3R-tungsten disulfide (R3m) / PBE+D3(BJ) (remark: without LO-TO splitting) / highest phonon wavenumber at q = 0 (without LO–TO splitting): 433 cm⁻¹; vs observed: WS2 (P63/mmc): highest zone-centre phonon 438.3 cm⁻¹ (powder, 300 K, infrared reflectance)
ordered GaSe0.875S0.125 (P3m1), -2.4% equibiaxial strain in (0001) / PBEsol+D3(BJ) / calculated minimum direct band gap: 1.309 eV
MgY4ScOs2 (R-3m), at 3 GPa / PET-OMat-S (machine-learned potential) / mean atomic volume: 21.7 A^3/atom
Cs2SnPbCl6 (cesium tin lead chloride) (P4/mmm), -2% equibiaxial strain in (001) / DFT-HSE06 / calculated minimum direct band gap: 1.440 eV
YNbO4 (yttrium niobate) (P21) / DFT-PBEsol / m_h* (harmonic average over directions): 1.906 m0
ordered W0.5Mo0.5Te2 (Pmmn), +1.5% uniaxial deformation along [001], cell otherwise fixed / DFT-PBE / calculated bandgap: 0.78 eV
Li4CoTl (Fmmm) / DFT-PBE / highest spin magnetic moment among all atomic sites: 1.460 μ_B
BiMnS3 (bismuth manganese sulfide) (C2/m) / DFT (LDA) (remark: doubtful: the gap is so narrow that the bands may be inverted) / m_h* (harmonic average over directions): 0.651 m0